Calculated properties

TaP2 (C2/m), (100) surface, 3.9 Å film
functional: DFT-LDA
work function Φ: 4.23 eV

InAlN2 (P3m1), neutral Al vacancy, 36-atom cell
functional: WC
remark: doubtful: the moment doesn't fit the electron count, so bands are partly filled on this k-mesh
net spin magnetization integrated over the cell: 2.845 μB
largest local spin magnetic moment μ_spin: 0.232 μB

SiGe(11-20) surface (R-3m), H-capped slab of thickness 3.9 Å
functional: PET-OMAD-S (machine-learned potential)
γ (relative to bulk and molecular H2): 0.211 J/m2

argutite (GeO2), (100) surface plane, 6.6-Å-thick slab
functional: DFT (PBEsol)
ionisation energy: 8.48 eV

TiSnO4 (Pmn21)
functional: HSEsol
calculated largest gap near EF: 3.367 eV
calculated highest occupied to lowest unoccupied eigenvalue gap: 3.367 eV

HfSSe (P3m1)
functional: PBE+D3(BJ)
V/N: 22.9 A^3/atom

Co2NiSi6 (P-3m1), (11-20) surface, 7.5 Å film
functional: DFT (PBEsol)
average distance from each atom to its closest neighbor: 2.287 angstrom
film thickness (nucleus to nucleus): 5.785 angstrom
separation of the closest pair of atoms: 2.256 angstrom

Ni3Sb(100) surface (Pmmn), 8.6-Å-thick slab
functional: PET-OMat-S (machine-learned potential)
E_surf: 1.18 J/m2

MnNiTe2(11-20) surface (R-3m), 5.7-Å-thick slab
functional: DFT (PBEsol)
density of states within about 0.2 eV of the Fermi energy: 0.515 states/eV per atom
spin polarisation of the electronic states near the Fermi level: 11.87 %
largest local spin magnetic moment μ_spin: 3.979 μB

fluorite-type LaH2 (Fm-3m)
functional: revPBE+D3(BJ)
density of states within about 0.2 eV of the Fermi energy: 0.286 states/eV per atom
mean Fermi velocity ⟨vF⟩: 5.578 10⁵ m/s

alpha-Ge(111) surface, H-capped slab of thickness 6.6 Å
functional: DFT (PBEsol)
film thickness t between the outermost non-hydrogen atom centers: 4.002 angstrom
shortest distance between non-H atoms: 2.442 angstrom

Zr5ScGaTe2 (Amm2)
functional: DFT (PBEsol)
V/N: 21.1 A^3/atom

hcp Re(11-20) surface, 9.7-Å-thick slab
functional: r2SCAN+SOC
density of states within about 0.2 eV of the Fermi energy: 0.662 states/eV per atom

BN(110) surface (F-43m), 11.5-Å-thick slab
functional: DFT (PBE)
ionisation energy: 6.66 eV

ZrSnSe4 (P2/m), sheet, 2 layers
functional: DFT (PBEsol)
density of states within about 0.2 eV of the Fermi energy: 0.237 states/eV per atom

In3PAsSb (Cm)
functional: DFT-LDA
remark: doubtful: it includes the strain energy of another functional's geometry
formation enthalpy: -0.15 eV atom⁻¹

Al4SbAs3 (P-43m)
functional: HSE06 hybrid DFT
remark: doubtful: it includes the strain energy of another functional's geometry
alloy formation enthalpy from the F-43m parent compounds AlAs and AlSb: 32.27 meV/atom

FeNiHfTiO6 (R3)
functional: CHGNet 0.3.0 (machine-learned potential)
Debye temperature from elastic constants: 376.5 K

K2NaCoF6 (F-43m)
functional: DFT (PBEsol)
calculated E_gap: 0.00 eV

GeSi3 (R3m), (11-20) surface, 9.7 Å film, hydrogen-capped
functional: r2SCAN meta-GGA
remark: doubtful: it includes the strain energy of another functional's geometry
γ (relative to bulk and molecular H2): 0.191 J/m2

W3Mn (R-3m), (0001) surface, 3.6 Å film
functional: DFT-LDA
E_surf: 3.53 J/m2

Cd4SnSiO8 (F-43m), indium dopant on a cadmium site, doped with 12.5% indium
functional: DFT (PBE)
a: 9.075 angstrom
average distance from the impurity site to the 6 nearest atoms: 2.255 angstrom
relative change in volume per atom: 0.566 %

BaSeS(010) surface (Cc), 7.2-Å-thick slab
functional: PET-OMat-S (machine-learned potential)
E_surf: 0.51 J/m2

Pb3SSeTe (P3m1), indium dopant on a lead site (next to 3 S and 3 Te), 1 in every 12 substituted
functional: r2SCAN meta-GGA
calculated largest gap near EF: 0.294 eV
calculated highest occupied to lowest unoccupied eigenvalue gap: 0.000 eV

C14 Laves phase KAu2 (P63/mmc)
functional: DFT (PBE)
V/N: 23.8 A^3/atom
expt.: volume 22.34 Å³/atom (diffraction)

HfMo2 (Fd-3m), scandium dopant on a hafnium site, doped with 25% scandium
functional: r2SCAN meta-GGA
density of states within about 0.4 eV of the Fermi energy: 0.642 states/eV per atom

orthorhombic MgSiN2 (Pna21)
functional: PET-MAD-S 1.6 (machine-learned potential)
formation enthalpy: -1.39 eV atom⁻¹

rhombohedral LaAlO3 (R-3c), yttrium dopant on a lanthanum site, 1 in every 8 substituted
functional: SevenNet-l3i5 (machine-learned potential)
ΔE_sub: 0.41 eV

KH2OBr3 (Pc), neutral bromine-site vacancy (site 3 of 3), supercell of 28 atoms
functional: HSE06@PBE
remark: doubtful
calculated largest gap near EF: 2.026 eV

Co2GeSi(001) surface (P21), 4.6-Å-thick slab
functional: DFT (PBEsol)
remark: doubtful: it includes the strain energy of another functional's geometry
E_surf: 2.15 J/m2

hexagonal Laves phase CaMg2(10-10) surface, 10.8-Å-thick slab
functional: DFT (PBEsol)
work function Φ: 3.15 eV

W2GeSi3 (Amm2)
functional: PET-OMat-S (machine-learned potential)
V/N: 14.1 A^3/atom